First-principles data

Q: What does HSE give for Co2NbTa3 in No. 42?
A: The calculated band gap is 0.00 eV.

Q: What does HSE give for In3AlPAs3 in Pmm2 (at 1 GPa)?
A: The calculated band gap is 1.12 eV.

Q: What does r²SCAN give for β-BeO (+4.5% biaxial strain in the (110) plane, other dimensions held)?
A: The calculated band gap is 7.12 eV.
When unstrained BeO (wurtzite, P63mc) is measured, the band gap is 10.5 eV (approximate value).

Task: estimate the TASK result for MgSe in No. 160.
Answer: calculated band gap 5.03 eV
Experiment gives MgSe (zincblende, F-43m) a band gap of 4.0 eV.

Task: estimate the vdW-DF2 result for anatase (TiO2) (-2% biaxial strain in the (100) plane).
Answer: calculated band gap 2.04 eV
In the lab, unstrained TiO2 (anatase, I41/amd) shows a band gap of 3.2 eV.

Task: estimate the vdW-DF result for MgInIBrCl in Pmmm.
Answer: calculated band gap 2.19 eV

Q: What does HSE give for scheelite-type ScVO4 in I41/a?
A: The calculated band gap is 4.12 eV.
Experimentally, ScVO4 (I41/amd) has an optical gap of 3.49 eV (77 K, lowest band of the luminescence excitation spectrum).

Task: estimate the LC-ωPBE result for InGa4Sb5 in Imm2.
Answer: calculated band gap 4.61 eV

Task: estimate the GGA-PBEsol result for Ga2O3 in Pbcn.
Answer: calculated band gap 2.43 eV
Experiment gives Ga2O3 (monoclinic, C2/m) a band gap of 4.9 eV.

Task: estimate the HSE result for Zr2CuAl in Pmmm.
Answer: calculated band gap 0.00 eV

Task: estimate the GGA-PBEsol result for Cu2Pt4Sc2B in No. 139.
Answer: calculated band gap 0.00 eV

Task: estimate the DD-r2SCANH+SOC result for AlGaB3N5 in No. 160.
Answer: calculated band gap 4.44 eV

Q: What does HSE give for NbAs in No. 109 (+2.4% biaxial strain in the (100) plane, other dimensions held)?
A: The calculated band gap is 0.00 eV.
As measured, unstrained NbAs (I41md) has a band gap of 0 eV (a metal, no gap).

Q: What does HSE give for Li3Ti3Ir3SnSi2 in Imm2 (+0.75% biaxial strain in the (100) plane)?
A: The calculated band gap is 1.79 eV.

Q: What does LDA (VWN) give for Cu2AuPd2 in No. 12?
A: The calculated band gap is 0.00 eV.

Task: estimate the B3LYP result for GaIn3N4 in No. 121 (+3% biaxial strain in the (001) plane, other dimensions held).
Answer: calculated band gap 0.98 eV